## AlGa4NP4 [R3m, #160]
HISS+SOC results
theoretical band-gap energy: 1.37 eV

## Pt3Ag7 [C2/m, #12], +0.75% (001) biaxial strain
HSE06 results
theoretical band-gap energy: 0.00 eV

## Fe8S4TeSe3 [I4mm, #107], +3.6% [100] uniaxial strain, lateral dimensions fixed
r2SCAN+D3(BJ) results
theoretical band-gap energy: 0.00 eV

## La2TiZnSb2O2 [P-4m2]
PBEsol+U results
density of states within about 0.2 eV of the Fermi energy: 0.564 states/eV per atom

## CaLaPTe [R3m, #160]
r²SCAN results
frequency of the lowest Γ-point optical mode (negative values denote imaginary frequencies): 92.63 cm⁻¹

## In2SnS5 [P1, #1]
SCAN results
average electron effective mass: 0.31 m_e

## C13H10N4O5 [C2], +1.5% biaxial strain in the (010) plane
HISS results
remark: doubtful
directionally averaged hole effective mass (harmonic mean): 5.311 m_e

## AgAlS2 [R-3m, #166]
HSE06 results
theoretical band-gap energy: 2.68 eV
measured: AgAlS2 (I-42d): band gap = 3.13 eV (single crystal, room-temperature gap)

## Hf4GaO8 [F-43m, #216], -1% (001) biaxial strain
r2SCAN+SOC results
mean atomic volume: 14.9 A^3/atom

## ZnAl3AsSe4 [P1, #1]
HSE06 results
theoretical band-gap energy: 3.29 eV

## SrI2 [R-3m, #166]
BEEF-vdW results
c33: 10.85 GPa
c44: 2.35 GPa
ν_VRH: 0.296

## Hf2FePb [Cmcm, #63]
PBEsol results
mean atomic volume: 19.1 A^3/atom